Calculated properties

Formula	Space group	Case	Functional	Remark	Result	experimental value
BaDy2NiO5 (barium dysprosium nickel oxide)	Immm, no. 71	-	r2SCAN+U	-	formation enthalpy -3.16 eV per atom	-
Sb4Se2S	R-3m, no. 166	-	r2SCAN+D4	-	modulus of rigidity (G) 19 GPa; Young's modulus (Y) 48 GPa	-
LuAl7C32N16H32Br24	C2, no. 5	-	hybrid DFT (HSE06)	-	calculated fundamental gap including spin–orbit effects 3.49 eV	-
EuAlF5 (europium aluminum fluoride)	Immm, no. 71	-	DFT (r2SCAN)	the magnetic order is undecided	net magnetization 1.00 Bohr magnetons per atom	-
SrSiN2	P2_1/c, no. 14	-	hybrid DFT (HSE06)	-	calculated band-gap energy 4.08 eV	optical gap = 4.2 eV (roughly, at an unstated temperature)
OsPt15Si8 (osmium platinum silicide)	F-43m, no. 216	-	DFT (r2SCAN)	-	mass density 15.11 g cm⁻³; decomposition energy ΔEd (compound minus competing phases) -9 meV/atom; atomisation energy per atom 6.19 eV per atom; electronic DOS g(EF) 0.23 per eV per atom	-
Sc6CuAl3	P21/m	-	DFT (r2SCAN)	-	elongation of the equilibrium morphology 1.02; flatness of the equilibrium crystal habit 1.039; surface area fraction of the dominant form on the equilibrium crystal shape 23 %; average surface energy γ_avg of the Wulff particle 1.35 J/m^2; E_form (5 nm NP) -0.120 eV per atom; degree of sphericity of the equilibrium crystal habit 0.95	-
Cu8Sn	I4/mmm	-	DFT (r2SCAN)	-	bulk modulus B 145 GPa	-
Sc3TiO6 (scandium titanium oxide)	Ia-3, no. 206	-	DFT (r2SCAN)	-	bulk modulus B 187 GPa	-
intermetallic RuGa3	P4_2/mnm, no. 136	(112) surface plane	r2SCAN+rVV10	-	γ_surf 1.75 J/m^2	-
HgCTe	Pmma, no. 51	-	r2SCAN+rVV10	-	average volume per atom 20.6 Å^3/atom	-
Mg2TeSe	R3m	-	HSE06+D3	-	calculated Eg (direct) 2.75 eV; mass density 3.73 g cm⁻³; decomposition energy ΔEd (compound minus competing phases) 104 meV/atom	-
MgB2C2	Pnnm	(001) surface	r2SCAN+rVV10	-	depth of the valence band maximum below the vacuum level in semilocal DFT 4.63 eV; electron affinity Eea calculated with a semilocal XC functional 3.13 eV	-
LiGdCuTe4 (lithium gadolinium copper telluride)	P4/nmm, no. 129	-	r2SCAN+rVV10	-	formation enthalpy -0.84 eV per atom	-
AgMn8Sr8Na7H48	Cm, no. 8	-	DFT (r2SCAN)	-	formation enthalpy -0.33 eV per atom	-
Cs2S2 (dicesium disulfide)	Immm, no. 71	-	hybrid DFT (HSE06)	-	calculated Eg (direct) 2.95 eV; calculated fundamental gap including spin–orbit effects 2.70 eV	-
Sc4As3Te	Cmmm, no. 65	P_{i} center	DFT (r2SCAN)	-	binding energy for single-P insertion -2.39 eV; effective volume of one added phosphorus atom 29.6 Å^3; difference in total cell magnetic moment (with minus without one interstitial P atom) 0.00 Bohr magnetons	-
CaZrV2O8 (calcium zirconium vanadium oxide)	I-4m2, no. 119	-	hybrid DFT (HSE06)	-	calculated band-gap energy 3.98 eV	-
V3B2	P4/mbm	-	DFT (r2SCAN)	-	formation enthalpy -0.80 eV per atom	formation enthalpy = -303.76 kJ/mol, or -0.62965 eV/atom (298 K)
Cd2SeS	Pna2_1, no. 33	-	DFT (r2SCAN)	-	mass density 5.16 g cm⁻³; decomposition energy ΔEd (compound minus competing phases) 2 meV/atom; atomisation energy per atom 2.69 eV per atom	-
MgCd3Te4 (magnesium cadmium telluride)	Amm2, no. 38	Na_{Mg} center	the study of a defect (r2SCAN+rVV10, against HSE06's band edges, with one trapped carrier's self-interaction removed)	-	formation energy of the defect with the Fermi level at mid-gap, under growth conditions that favour it 0.51 eV	-
SrSn3Se4 (strontium tin selenide)	R-3m, no. 166	-	r2SCAN+rVV10	-	mass density 5.61 g cm⁻³; decomposition energy ΔEd (compound minus competing phases) 63 meV/atom; atomisation energy per atom 3.76 eV per atom	-
AlN	F-43m	-	hybrid DFT (HSE06)	-	formation enthalpy -1.49 eV per atom	AlN (P63mc): formation enthalpy = -80 kcal/mol (291 K)
LiNb3O8	P21/c	start: r²SCAN	GW (G0W0@r2SCAN)	-	calculated band-gap energy 4.83 eV	band gap = 3.76 eV (powder, diffuse reflectance)
MgBeSn2P4 (magnesium beryllium tin phosphide)	I-4, no. 82	-	hybrid DFT (HSE06)	-	calculated Eg (direct) 1.95 eV; calculated fundamental gap including spin–orbit effects 1.86 eV	-
La2Ni2Si (lanthanum nickel silicide)	Immm, no. 71	-	DFT (r2SCAN)	-	elongation of the equilibrium morphology 1.07; flatness of the equilibrium crystal habit 1.21; surface area fraction of the dominant form on the equilibrium crystal shape 25 %; average surface energy γ_avg of the Wulff particle 0.99 J/m^2; E_form (5 nm NP) -0.377 eV per atom; degree of sphericity of the equilibrium crystal habit 0.95	-
FeV2Se5 (iron vanadium selenide)	Cmcm, no. 63	(010) surface plane	r2SCAN+rVV10	-	vacuum work function 5.64 eV	-
rock-salt cadmium sulphide	Fm-3m, no. 225	C_{i} center	DFT (r2SCAN)	-	effective volume of one added carbon atom 15.1 Å^3; difference in total cell magnetic moment (with minus without one interstitial C atom) 1.85 Bohr magnetons	-
defect chalcopyrite CdGa2Te4	I-4	-	r2SCAN+rVV10	-	ε_static (point-charge screening) 11.4	-
CoNi7Si8 (cobalt nickel silicide)	P-1, no. 2	(01-1) surface plane, no spin	DFT-PBEsol	-	γ_surf 2.18 J/m^2	-
CuAu-I ordered InGaAs2	P-4m2	(112) surface	the study of adsorption in HSE06 (starting from r2SCAN+rVV10's structures)	-	HSE06 ΔE_ads(O) 1.15 eV; HSE06 ΔE_ads(S) 0.19 eV; oxygen adsorption energy minus sulfur adsorption energy with the HSE06 hybrid functional 0.95 eV	-
Mg2TeS	I-42d, no. 122	-	DFT (r2SCAN)	-	electronic dielectric permittivity εel (r2SCAN meta-GGA) 4.52	-